Zr2RuIr2Sn2 in P-4m2, no. 115 by PBE -> total magnetic moment per atom 0.00 Bohr magnetons per atom
SrLaFe2O6 in Cm by r2SCAN+U -> mass per unit volume 6.10 g/cm^3, energy above the lowest-energy combination of other phases 13 meV/atom
TlRa2PaO6 in P63mc, no. 186 by r2SCAN -> total magnetic moment per atom 0.00 Bohr magnetons per atom
NaGaTe2 in I4/mcm, no. 140 by r2SCAN+rVV10 -> E_f -0.71 eV per atom
BaCa3Cu in Cmcm, no. 63 by PBE -> mean atomic volume 39.0 Å^3/atom
NiPdF4 in I-4m2, no. 119 by r2SCAN+U -> mean atomic volume 13.7 Å^3/atom
LiBeN in Pnma by HSE06 -> E_f -0.89 eV per atom
CsGaTeSe in Immm, no. 71 by r2SCAN -> mass per unit volume 4.36 g/cm^3, energy above the lowest-energy combination of other phases 24 meV/atom, E_coh 3.09 eV per atom
NaMn2F6 in Pmn21, no. 31 by r2SCAN -> E_f -2.92 eV per atom
T2-MgAl2C2 in P-3m1 by r2SCANh -> theoretical bandgap 2.65 eV
KAu in Fm-3m, no. 225 by r2SCAN+rVV10 -> theoretical bandgap 2.41 eV
NaRh2As2 in Pnma, no. 62 by r2SCAN+rVV10 -> E_f -0.58 eV per atom
Rb3NaSe2 in Ibam, no. 72 by r2SCAN+rVV10 -> E_f -1.25 eV per atom
MgZrAu2 in Fm-3m, no. 225 by PBE -> total magnetic moment per atom 0.00 Bohr magnetons per atom
Zn3Al2Sb2Te3 in C2, no. 5 by HSE06 -> theoretical minimum direct energy gap 2.19 eV
NaAg2F6 in P1, no. 1 by HSE06 -> E_f -1.45 eV per atom
ScMnCu in P4122 by r2SCAN -> mean atomic volume 15.9 Å^3/atom
FeNbO4 in Pnc2, no. 30 by r2SCAN+rVV10 -> total magnetic moment per atom 0.00 Bohr magnetons per atom
Cs3AuO in P63/mmc, no. 194 by HSE06 -> theoretical bandgap 2.46 eV
Li4NF in I41/a, no. 88 by HSE06 -> theoretical minimum direct energy gap 3.65 eV, mass per unit volume 1.77 g/cm^3, energy above the lowest-energy combination of other phases 21 meV/atom
CrGeNbO6 in P42nm, no. 102 by r2SCAN+U -> highest magnetic moment on any atom 2.41 Bohr magnetons, magnetization 0.00 T, energy advantage of parallel spin alignment over the best alternative arrangement -4.2 meV per magnetic atom
LaCo2 in R3m, no. 160 by r2SCAN -> total magnetic moment per atom 0.00 Bohr magnetons per atom
NaCaIr in F-43m by r2SCAN -> total magnetic moment per atom 0.00 Bohr magnetons per atom
BaCu2O2 in I41/amd, no. 141 by r2SCAN -> mean atomic volume 16.5 Å^3/atom [measured: volume = 16.48 Å³/atom (diffraction)]